C9H13Ga (P-1): theory against experiment

Volume: lab: 9.68 Å³/atom (100 K, diffraction) | calculated: r2SCAN+rVV10 9.12 Å³/atom